Computed values

At the DFT-PBEsol level, CaCuP in P63/mmc shows a V/N of 18 Å³/atom.
At the DFT-PBEsol level, VMnSr<sub>2</sub>O<sub>6</sub> in Pmm2 (in the unit cell of Ba<sub>2</sub>MnVO<sub>6</sub>) shows a calculated band-gap energy of 0.0 eV.
At the PW91 level, MoW<sub>3</sub>O<sub>12</sub> in I4mm (-3% isotropic strain within the (001) plane) (remark: doubtful: the gap is so narrow that the bands may be inverted) shows a conduction-band effective mass of 0.23 m₀.
According to AM05, ε-FeSi in P213 has a V/N of 11 Å³/atom.
According to DFT (LDA), NbHfS4 in P-3m1 has an E<sub>form</sub> of -1.6 eV/atom.
At the DFT-PBEsol level, W<sub>2</sub>CdMgO<sub>6</sub> in Pmn2<sub>1</sub> (-3.6% (010) biaxial strain, out-of-plane dimension fixed) (remark: doubtful) shows a strain energy of 43.76 meV atom⁻¹.
At the DFT-PBE level, double perovskite AgCs<sub>2</sub>AsCl<sub>6</sub> in Fm-3m shows an elastic constant C<sub>44</sub> of 10.54 GPa, a ν<sub>H</sub> of 0.338, a v<sub>L</sub> (polycrystal) of 3.184 km/s, a v<sub>t</sub> (polycrystal) of 1.577 km/s and a Θ<sub>D</sub> (elastic) of 170.6 K.
At the DFT-PBEsol level, layered perovskite Ti<sub>3</sub>La<sub>2</sub>Na<sub>2</sub>O<sub>10</sub> (under 4 GPa) (remark: doubtful) shows a hole effective mass m<sub>h</sub>* harmonically averaged over directions of 1.510 m₀.
At the DFT (LDA) level, titanium dioxide(B) in C2/m shows a V/N of 12 Å³/atom. Experimentally, TiO2 (P42/mnm) has a volume of 10.41 Å³/atom (diffraction).
According to DFT-PBEsol, SrAgAs in P4<sub>2</sub>/mmc has a hole effective mass m<sub>h</sub>* harmonically averaged over directions of 0.506 m₀, a modulus of rigidity (Hill average) of 11.61 GPa, a Young's modulus (Voigt–Reuss–Hill average) of 31.75 GPa, an elastic constant C<sub>11</sub> of 119.0 GPa and an elastic constant C<sub>12</sub> of 12.82 GPa.
At the DFT (LDA) level, ZnCdBr<sub>4</sub> in P2/m shows a conduction-band effective mass of 0.24 m₀.
According to DFT-r2SCAN, GeSiN<sub>2</sub>O in Cc has a conduction-band effective mass of 0.42 m₀.
According to HSE06@PBE, ZrHfCa<sub>2</sub>O<sub>6</sub> in I4/m has a calculated band-gap energy of 5.9 eV.
According to r²SCAN+rVV10, fluorite-type CoSi2 in Fm-3m has a V/N of 12 Å³/atom. In experiments on CoSi2 (Fm-3m), the volume is 12.87 Å³/atom (diffraction).
At the DFT (LDA) level, W<sub>2</sub>VTiN<sub>2</sub> in C222<sub>1</sub> (-2% isotropic strain within the (001) plane) shows a near-Fermi-level density of states (DOS, window half-width ≈ 0.4 eV) of 0.413 states/eV per atom, a strain energy of 17.16 meV atom⁻¹ and a ⟨σ<sub>∥</sub>⟩ (tension positive) of -12.80 GPa.
At the DFT-PBEsol level, NbBSi2 in R3m (+1.5% biaxial strain in the (0001) plane) shows a unit-cell edge length a of 3.166 Å, a c-axis length of 19.21 Å, a density of 4.777 g cm⁻³, a nearest-neighbor distance averaged over all atoms of 2.298 Å, a minimum first-shell coordination distance d<sub>min</sub> of Nb of 2.308 Å and a distance from niobium to the furthest atom in its first coordination sphere of 2.720 Å.
At the PET-OMat-S (machine-learned potential) level, WN (tungsten mononitride) in P-6m2 (in the unit cell of TaN) shows a B<sub>0</sub> of 274 GPa. In the lab, unstrained WN (P-6m2) shows a bulk modulus of 383 GPa.
According to HSE06@PBE, CuAu-ordered GaAlN2 in P-4m2 (-1.5% biaxial strain in the (110) plane, other dimensions held) has a calculated band-gap energy of 4.2 eV.
According to PBE+D3(BJ), ReSTe in P6<sub>3</sub>mc has an elastic constant C<sub>33</sub> of 69.44 GPa, an elastic constant C<sub>44</sub> of 21.47 GPa and a ν<sub>H</sub> of 0.256.
According to rev-vdW-DF2, BN (boron nitride) in P-6m2 has a density of 3.490 g cm⁻³, a nearest-neighbor distance averaged over all atoms of 1.812 Å, a unit-cell edge length a of 2.471 Å, a c-axis length of 2.233 Å and a shortest B–X distance (X any atom) of 1.812 Å. When BN (cubic, F-43m) is measured, the density is 3.48 g/cm³ (theoretical full density).
At the HSE03 level, NbMnLiO<sub>4</sub> in P4<sub>3</sub>22 (remark: not the ground state) shows a net spin moment of 0.7 μ_B/atom.
At the DFT-PBE level, cubic lanthanum aluminate (+3% strain applied along the [001] axis) shows a strain energy of 7.247 meV atom⁻¹ and a longitudinal stress in uniaxial tension (+) or compression (−) of 6.996 GPa.
According to DFT-PBEsol, BaSe2 in I4/mmm (remark: doubtful: it relaxed to a cell whose proportions differ from the given one's by over 8%) has a wavenumber of the lowest-lying optical phonon at the Brillouin zone centre (negative if imaginary) of 49.00 cm-1.
At the PBE+D3(BJ) level, CuAu-ordered Ga<sub>2</sub>AsP in P-4m2 shows a conduction-band effective mass of 0.06 m₀.
According to DFT-PBE, BiCd<sub>3</sub>NAs<sub>2</sub> in P-6m2 (under 1.5 GPa) has a near-Fermi-level density of states (DOS, window half-width ≈ 0.2 eV) of 0.271 states/eV per atom.
At the DFT-PBE level, Al<sub>2</sub>Cu<sub>2</sub>SrO<sub>6</sub> in I4/mcm shows a density of 3.792 g cm⁻³, a nearest-neighbor distance averaged over all atoms of 1.852 Å, a unit-cell edge length a of 9.807 Å, a c-axis length of 6.641 Å and a mean bond length between the Al site and its 3 nearest neighbours of 1.728 Å.
According to r²SCAN+rVV10, CoNaCs<sub>2</sub>F<sub>6</sub> in R-3m has a V/N of 16 Å³/atom.
According to PBE+D3(BJ), ZnHgS<sub>2</sub> in P3m1 (+0.5% isotropic strain within the (10-10) plane) has a wavenumber of the lowest-lying optical phonon at the Brillouin zone centre (negative if imaginary) of 27.32 cm-1.
At the rev-vdW-DF2 level, CdI2-type zirconium diselenide shows a V/N of 25 Å³/atom.
According to PBE+D3(BJ), TiPtS2Se2 in Pm has an E<sub>form</sub> of -0.8 eV/atom.
According to PET-OMAD-S (machine-learned potential), ZnCd<sub>4</sub>O<sub>5</sub> in R-3m has a V/N of 12 Å³/atom.
At the PBE+rVV10L level, a nanosheet of ReWS<sub>4</sub> (in-plane uniaxial ε = +2%, ⊥ shortest lattice translation) shows a near-Fermi-level density of states (DOS, window half-width ≈ 0.2 eV) of 0.440 states/eV per atom.